First-principles data

1. Ag2NaLiZn2Se4 (C222): evGW0@PBEsol theoretical min. direct gap 2.597 eV
2. F6 In1 Th1 Tl1 (P-6), under biaxial strain of -1.5% in the (0001) plane: HSE06 hybrid DFT (remark: without LO-TO splitting) highest phonon wavenumber at q = 0 (without LO–TO splitting) 449 cm-1
3. Cu1 La1 P1 (I4_1md), at the lattice parameters of LaRhP: DFT (PBEsol) DOS near E_F (about ±0.2 eV) 0.657 states/eV per atom, direction-averaged ω_p 2.885 eV, intraband plasma energy for polarisation parallel to the basal plane 3.036 eV, c-axis Drude plasma frequency 2.555 eV, ρ_0λ averaged over transport directions 19.53 10⁻¹⁶ Ω m², ρλ perpendicular to the c-axis 18.22 10⁻¹⁶ Ω m²
4. MgTe (F-43m): HSE06 hybrid DFT theoretical bandgap energy 3.26 eV; vs experimental value: band gap = 3.6 eV
5. Ge3 Si11 (R3m): DFT (PBEsol) theoretical min. direct gap 1.165 eV
6. B2 Cd1 O6 Si1 (R-3): HSE06 hybrid DFT formation energy per atom -2.32 eV/atom
7. ScTi (P-6m2), 1 + 1 superlattice: r2SCAN meta-GGA bulk resistivity × MFP, c direction 8.818 10⁻¹⁶ Ω m²
8. Nb1 Ta3 (Immm), P = 8 GPa: PET-OMAD-S (machine-learned potential) average volume per atom 16.9 Å³/atom
9. Sb1 Te5 (P2/m), under biaxial strain of +1% in the (001) plane: HSE06 hybrid DFT (remark: without LO-TO splitting) highest phonon wavenumber at q = 0 (without LO–TO splitting) 155 cm-1
10. Au2 Ca1 Se2 (P-3m1): OFR2 average volume per atom 23.6 Å³/atom
11. vanadium diboride (R-3m), +1.6% strain applied along the [0001] axis: r2SCAN meta-GGA a 2.924 Å, length of lattice vector c 20.34 Å, density 4.802 g cm⁻³, average nearest-neighbor distance ⟨d_NN⟩ 1.876 Å, smallest first-neighbour distance of boron 1.689 Å, longest B bond length in the first coordination shell 1.786 Å; vs experimental value: unstrained VB2 (P6/mmm): density = 5.05 g/cm³
12. Sb2 Se2 Te1 (R3m), -2.4% strain applied along the [1-100] axis: r2SCAN+D3(BJ) (remark: without LO-TO splitting) highest phonon wavenumber at q = 0 (without LO–TO splitting) 199 cm-1
13. Mg2 Mn2 Se1 Te3 (P-4m2): HSE06 hybrid DFT (remark: not the ground state; without LO-TO splitting) highest phonon wavenumber at q = 0 (without LO–TO splitting) 295 cm-1
14. Al1 As3 B1 Ga1 In1 Sb1 (Pm): LAK (remark: doubtful: it includes the strain energy of another functional's geometry) formation energy per atom -0.18 eV/atom
15. Ag1 Al3 In1 (I4mm): BLYP (remark: doubtful) DOS near E_F (about ±0.4 eV) 0.293 states/eV per atom
16. ilmenite-type MnNiO3: PET-OMat-S (machine-learned potential) (remark: without LO-TO splitting) highest phonon wavenumber at q = 0 (without LO–TO splitting) 618 cm-1
17. Ge1 Si3 (P3m1), P = 2 GPa: MVS theoretical bandgap energy 0.68 eV
18. CrB-type tantalum monoboride: r2SCAN meta-GGA lowest q = 0 optical phonon frequency ν_opt (minus sign if imaginary) 169.1 cm-1
19. C3 Lu2 N6 (C2/m): r2SCAN meta-GGA avg. NN distance at the Lu site (7 neighbors) 2.377 Å
20. β-zirconium monosilicide, uniaxially strained by +2.4% along [010], zero transverse strain: HISS lowest q = 0 optical phonon frequency ν_opt (minus sign if imaginary) 162.8 cm-1
21. TiSn3C4 (P3m1): rSCAN average volume per atom 15.4 Å³/atom
22. Ga2 In1 Sb3 (Pmm2): HSE06 hybrid DFT theoretical bandgap energy 0.45 eV
23. Ge1 Si3 Sn2 (Imm2): HSE12 average volume per atom 24.9 Å³/atom
24. nickel arsenic sulfide (Pmn2_1): DFT-LDA theoretical bandgap energy 0.00 eV
25. Cu1 Nb1 Pt2 (Pmmm): r2SCAN meta-GGA (remark: without LO-TO splitting) highest phonon wavenumber at q = 0 (without LO–TO splitting) 220 cm-1
26. Au2 Ga2 Sn1 (P-3m1): PET-OMat-S (machine-learned potential) lowest q = 0 optical phonon frequency ν_opt (minus sign if imaginary) 35.40 cm-1
27. β-tin: r2SCAN meta-GGA ρλ perpendicular to the c-axis 8.280 10⁻¹⁶ Ω m², bulk resistivity × MFP, c direction 9.626 10⁻¹⁶ Ω m²
28. As3 Ga1 In4 Sb2 (R3m), under biaxial strain of +1.5% in the (11-20) plane: r2SCAN meta-GGA average volume per atom 30.6 Å³/atom
29. Nb1 Pd1 Ti1 Zr1 (Cmm2): r2SCAN meta-GGA DOS near E_F (about ±0.4 eV) 0.915 states/eV per atom, highest Gamma-point phonon wavenumber of the calculated cell 251.6 cm-1
30. B1 Ba1 S4 Y1 (C2/m): r2SCAN meta-GGA formation energy per atom -1.79 eV/atom
31. Ag1 Ge1 N1 O1 (Pmc2_1): r2SCAN+D3(BJ)-ATM orientationally averaged effective hole mass (harmonic average) 0.919 m0, highest Gamma-point phonon wavenumber of the calculated cell 894.6 cm-1
32. Al2 As4 Ba2 Ca1 (C2/m): r2SCAN meta-GGA CBM effective mass 0.31 m0